DFT results

A neutral gallium antisite on the aluminum site (site 1 of 2) in Al$_{3}$GaSb$_{4}$ in Pmm2 (32-atom host supercell) was studied in DD-r²SCANH, where its calculated widest gap near the Fermi level equals 1.407 eV and its calculated gap between filled and empty levels equals 1.407 eV.
Within HSE, lutetium-site zirconium in Ba$_{2}$Lu$_{2}$O$_{5}$ in P4/mmm (sublattice concentration 1/8) is found to have a calculated widest gap near the Fermi level of 2.493 eV, a calculated gap between filled and empty levels of 0.644 eV, a net spin moment of the cell of 1 μB and a largest spin moment on one atom of 0.053 μB.
Ba$_{2}$O$_{9}$SrTi$_{3}$ in Cmm2 was studied in DD-RSH-CAM, where its calculated widest gap near the Fermi level equals 4.176 eV and its calculated gap between filled and empty levels equals 4.176 eV.
Al$_{3}$GaIn$_{3}$P$_{7}$ in Cm was studied in GAM, where its calculated widest gap near the Fermi level equals 1.499 eV and its calculated gap between filled and empty levels equals 1.499 eV.
K2GeSe3 in P-1 was studied in HSE, where its calculated widest gap near the Fermi level equals 2.781 eV and its calculated gap between filled and empty levels equals 2.781 eV.
Within HSE06+D3(BJ), HTaTe$_{2}$ in R3m is found to have a calculated widest gap near the Fermi level of 1.794 eV and a calculated gap between filled and empty levels of 1.794 eV.
Within DD-PBE0, a neutral vacancy on the oxygen sublattice (site 4 of 4) in CaO$_{4}$Sb$_{2}$ in C2/m (28-atom host supercell) is found to have a calculated widest gap near the Fermi level of 1.910 eV and a calculated gap between filled and empty levels of 1.910 eV.
Experiment gives Cu2ZnI4 (I-42m) a band gap of 3.1 eV (film, optical absorption). Within GFN1-xTB (tight binding), a neutral Cu-on-Zn antisite in Cu2ZnI4 in P-42m (28-atom cell) is found to have a calculated widest gap near the Fermi level of 2.494 eV and a calculated gap between filled and empty levels of 0.000 eV.
Manganese-site bismuth in βII-dilithium manganese silicate (sublattice concentration 1/4) was studied in RS-DDH (remark: doubtful), where its calculated widest gap near the Fermi level equals 2.936 eV.
Sulfur-site phosphorus in S$_{2}$Se$_{4}$Sn$_{3}$ in P$\bar{3}$m1 (sublattice concentration 1/8) was studied in HSE, where its calculated widest gap near the Fermi level equals 0.263 eV, its calculated gap between filled and empty levels equals 0.263 eV, its net spin moment of the cell equals 1 μB and its largest spin moment on one atom equals 0.288 μB.
Niobium-site hafnium in CsNbCl$_{6}$ (caesium hexachloroniobate(V)) in R$\bar{3}$m (sublattice concentration 1/4) was studied in r²SCAN0, where its calculated widest gap near the Fermi level equals 3.037 eV, its calculated gap between filled and empty levels equals 1.026 eV, its net spin moment of the cell equals 1 μB and its largest spin moment on one atom equals 0.123 μB.
Within r²SCAN, a neutral vacancy on the chlorine sublattice in Cl$_{2}$F$_{2}$RbSc in P4/mmm (24-atom host supercell) is found to have a calculated widest gap near the Fermi level of 4.249 eV and a calculated gap between filled and empty levels of 0.468 eV.